Calculated properties

With DFT (r2SCAN), we obtain for the (20-21) ScFe3B2 surface (P6/mmm) a specific surface energy of 2.57 J/m2.

Calculations on FeAsO3 (Pnma) with hybrid DFT (HSE06) yield a V/N of 10.8 A^3/atom.

Calculations on T2-MgAl2C2 with diffusion Monte Carlo on cohesion (with LDA's fixed nodes, against r2SCAN+rVV10) yield a DMC correction to the cohesive energy of -0.20 eV/atom.

With DFT (r2SCAN), we obtain for the (0001) Nb4GaC2 surface (P6_3/mmc) a specific surface energy of 2.22 J/m2.

Calculations on the (103) Cu2Au5 surface (I4/mmm) with DFT (r2SCAN) yield a specific surface energy of 1.12 J/m2.

With hybrid DFT (HSE06), we obtain for PrAsTe (Pnma) a V/N of 27.6 A^3/atom. Measurements on it find a volume of 26.90 Å³/atom (153 K, diffraction).

Calculations on Mn2Co21B6 (Fm-3m) with DFT (r2SCAN) yield a formation energy per atom of -0.11 eV/atom.

Calculations on Heusler Pd2HfAl (Fm-3m) with DFT (r2SCAN) yield a formation energy per atom of -0.85 eV/atom.

Calculations on B1 LaSb with DFT (r2SCAN) yield a V/N of 35.3 A^3/atom. In the lab, LaSb (Fm-3m) shows a volume of 34.35 Å³/atom (diffraction).

With DFT (r2SCAN), we obtain for TaW3 (Fm-3m) a magnetic moment per atom of 0.00 Bohr magnetons per atom.

Calculations on Ge2Sb2Se5 (P-3m1) with r2SCAN+rVV10 yield a D_calc of 5.81 g cm⁻³, an energy relative to competing phases of 41 meV atom⁻¹ and a cohesive energy E_c of 3.25 eV/atom.

With the RPA on the volume (on PBEsol's orbitals), we obtain for Na5AgO4 (C2/m) a V_0 (RPA) of 14.85 A^3/atom.